HgClI (#115); PBE+D3(BJ); atomic volume 34.0 Å^3/atom
LiMnO2 (C2/m), at 10 GPa; DFT (PBEsol); atomic volume 8.4 Å^3/atom [experiment: LiMnO2 (Pmmn) at ambient pressure: volume = 9.23 Å³/atom (diffraction)]
Ba2Ti2N3F3 (Cm); PET-MAD-S 1.6 (machine-learned potential); atomic volume 14.5 Å^3/atom
Cs$_3$TlCl$_6$ (cesium thallium chloride) (#225); DFT (PBEsol); atomic volume 37.9 Å^3/atom